First-principles data

HSE run on CuGa2AsTe2 (space group I-4m2) finished: calculated least direct gap = 0.87 eV
G₀W₀@r2SCAN, before the exciton run on monoclinic Cd2K2O3 (space group P21/c) finished: calculated band gap by G0W0, before the exciton = 2.15 eV
HSE run on orthorhombic SmCsSiS4 (space group P212121) (remark: 4f levels left out) finished: calculated band gap = 3.9 eV
r²SCAN run on CuAu-type InMg, face: (1 0 1) finished: surface energy of the lowest termination of (101) = 0.51 J/m², work function of the lowest termination of (101) = 3.83 eV
r2SCAN+rVV10 run on monoclinic Ag2TeS3 (space group Cc) finished: volume = 23 Å³ per atom [measured: volume 22.90 Å³/atom (diffraction)]
GGA-PBEsol run on hexagonal Al3Th (space group P63/mmc) finished: volume = 21 Å³ per atom
a hydrogen-like model (on r2SCAN+rVV10's band mass) run on monoclinic Zn3TeSe2 (space group Cc), lithium interstitial (remark: a hydrogen-like estimate) finished: defect's donor level, below the conduction-band bottom = 0.02 eV, defect's deepest level, from the nearer band edge = 0.02 eV
r2SCAN+U+rVV10 run on triclinic V2Cu5O10 (space group P-1) finished: volume = 12 Å³ per atom [measured: V2Cu5O10 (P21/c): volume 11.50 Å³/atom (diffraction)]
HSEsol run on tetragonal Pd4KCs7I24 (space group I-42m), no spin finished: calculated band gap = 1.4 eV
r2SCAN+rVV10 run on Ca3La3Pt4 (space group R-3) finished: mean linear thermal expansion at 300 K in the full quasi-harmonic approximation by r2SCAN = 12.9 10⁻⁶/K, share of the positive part of the expansion at 300 K that modes with a negative Grüneisen parameter cancel, by r2SCAN = 0.00 %
r2SCAN+U run on Y16Mo15O44(AsO4) (space group P-1), (112) surface finished: surface energy = 1.5 J/m²
r²SCAN run on (011)-oriented orthorhombic Sn4Cu4Pr3 surface (space group Immm) (remark: on (011), next to Pr and Sn) finished: barrier to splitting adsorbed H2 in r2SCAN = 0.61 eV, barrier to splitting gaseous H2 in r2SCAN = 0.428 eV, energy of H2's fragments side by side in r2SCAN = 0.14 eV, transition-state energy for splitting H2 in r2SCAN = 0.43 eV
r²SCAN run on Sc4GaTe3 (space group P2/c), (011) surface finished: work function = 3.5 eV
r²SCAN run on (20-21)-oriented hexagonal Y3GeN2 surface (space group P63/mmc) finished: surface energy = 1.3 J/m²
r2SCAN+rVV10 run on orthorhombic NbSi (space group Cmcm) finished: formation energy = -0.6 eV per atom
r2SCAN+U run on monoclinic WMnO4 (space group P2/c), neutral vacant tungsten site finished: change of the net moment by a vacancy = 2 μB
r²SCAN run on hexagonal Cu72OsSi23 (space group P-6m2) finished: volume = 12 Å³ per atom
r²SCAN run on triclinic TiCa4N4 (space group P-1) finished: shear modulus = 48 GPa, Young's modulus = 125 GPa
r2SCAN+rVV10 run on hexagonal MoW3Se8 (space group P-6m2), neutral vacant tungsten site, W-rich finished: formation energy = 5.5 eV
HSE run on tetragonal Ga2Ba3O6 (space group I4/mmm) finished: calculated band gap = 2.5 eV
r2SCAN+rVV10 run on hexagonal Mo3TlTe3 (space group P63/m) finished: calculated band gap = 0.0 eV
r2SCAN+rVV10 run on (114)-oriented tetragonal Sn2CdMgP4 surface (space group I-4) finished: surface energy = 1.0 J/m²
r2SCAN, without spin-orbit coupling, over all directions run on monoclinic Sn3Ba2O8 (space group C2/m) finished: mean electron effective mass = 0.39 electron masses
HSE run on orthorhombic InCaI3 (space group Cmcm) finished: calculated band gap = 3.5 eV